First-principles data

- orthorhombic ordered Ge₀.₅Si₀.₅O₂ in #46: r2SCAN meta-GGA volume per atom 20.3 Å3/atom
- NaBiSSe in I41md, -1.5% biaxial strain in the (110) plane: DFT (PBEsol) volume per atom 23.9 Å3/atom
- Ta2Nb3P5 in C2/m: DFT (PBEsol) volume per atom 15.9 Å3/atom
- monoclinic ordered Mg₀.₂₅Zn₀.₇₅O in #6: SevenNet-0 (machine-learned potential) volume per atom 12.4 Å3/atom
- tetragonal ordered Sn₀.₂₅Ge₀.₇₅ in #115, (100) plane strained biaxially by +2%: PET-OMAD-S (machine-learned potential) volume per atom 26.3 Å3/atom
- orthorhombic IrPdSi₂ in #31: MACE-MPA-0 (machine-learned potential) volume per atom 14.7 Å3/atom
- Ti3Pt in Pm-3n: EAM (force field) volume per atom 17.2 Å3/atom [expt.: volume = 15.91 Å³/atom (diffraction)]
- monoclinic ordered Hf₀.₅Ti₀.₅MoO₄ in #6, external pressure of 8 GPa: MACE-MPA-0 (machine-learned potential) (remark: doubtful: it relaxed to a cell whose proportions differ from the given one's by over 8%) volume per atom 11.6 Å3/atom
- cubic perovskite LaScO₃: DFT (PBEsol) volume per atom 13.1 Å3/atom [expt.: LaScO3 (Pnma): volume = 13.31 Å³/atom (diffraction)]
- rhombohedral SrSc₂NbO₆ in #155, external pressure of 3 GPa: PET-OMat-S (machine-learned potential) volume per atom 12.9 Å3/atom
- Mn2Pd3Ni3 in P4mm: PET-OMat-S (machine-learned potential) volume per atom 13.2 Å3/atom
- Cd5S2SeTe2 in R3m: Stillinger-Weber (force field) volume per atom 28.8 Å3/atom
- hexagonal ordered W₀.₅Mo₀.₅N in #194: rev-vdW-DF2 volume per atom 10.1 Å3/atom
- monoclinic BiSb in #13, (001) plane strained biaxially by -0.5%: AM05 volume per atom 33.2 Å3/atom
- rhombohedral ScBi₂TiO₆ in #146, (0001) plane strained biaxially by -4.5%: DFT (PBE) volume per atom 13.1 Å3/atom
- monoclinic ordered GeCd₀.₅Zn₀.₅O₂ in #8: MACE-MPA-0 (machine-learned potential) volume per atom 16.1 Å3/atom